Computed values

Ta-Nb compound Ta₈Nb (I4/mmm, no. 139), neutral O interstitial, 27-atom simulation cell by DFT-r2SCAN → near-Fermi-level density of states (DOS, window half-width ≈ 0.4 eV) 1.080 states/eV per atom
hafnium zirconium niobium nitride (HfZr₃NbN₅) (R3m, no. 160) by r2SCAN+D3(BJ)-ATM → near-Fermi-level density of states (DOS, window half-width ≈ 0.4 eV) 0.324 states/eV per atom
iron(II,III) sulfide (P6₃/m, no. 176) by SCAN+rVV10 → near-Fermi-level density of states (DOS, window half-width ≈ 0.4 eV) 0.875 states/eV per atom, spin polarisation near the Fermi level -1.94 %, maximum local spin moment 3.214 μ_B [lab value: Fe3S4 (Fd-3m): ordered moment 3 μB (for Fe, 10 K, neutron powder diffraction)]
Y-Ti-Al compound YTi₂Al₄ (I4/mmm, no. 139), neutral Ti vacancy, 28-atom simulation cell by r2SCAN+rVV10 → near-Fermi-level density of states (DOS, window half-width ≈ 0.4 eV) 0.830 states/eV per atom
titanium carbide (Ti₈C₅) (R3̄m, no. 166), Ga incorporated on the Ti sublattice (3-fold site), substitution level 1/16 by DFT-HSE06 → near-Fermi-level density of states (DOS, window half-width ≈ 0.4 eV) 0.317 states/eV per atom
Ni9In2Sb (P4/mmm), neutral In-on-Ni antisite (site 4 of 4), 48-atom cell by SOGGA → near-Fermi-level density of states (DOS, window half-width ≈ 0.4 eV) 0.952 states/eV per atom, total spin moment per cell 0.007 μ_B, maximum local spin moment 0.001 μ_B
La-Co-Sn-Bi compound La₄CoSnBi (P2₁/m, no. 11), neutral La vacancy (next to 2 Bi, 1 Co, 4 La and 3 Sn), 28-atom simulation cell by DFT-PBEsol (remark: doubtful: it relaxed to a cell whose proportions differ from the given one's by over 8%) → near-Fermi-level density of states (DOS, window half-width ≈ 0.4 eV) 0.674 states/eV per atom
AuSbTe₂ (Cmmm, no. 65), neutral Au interstitial, 32-atom simulation cell by DFT-r2SCAN → near-Fermi-level density of states (DOS, window half-width ≈ 0.4 eV) 0.436 states/eV per atom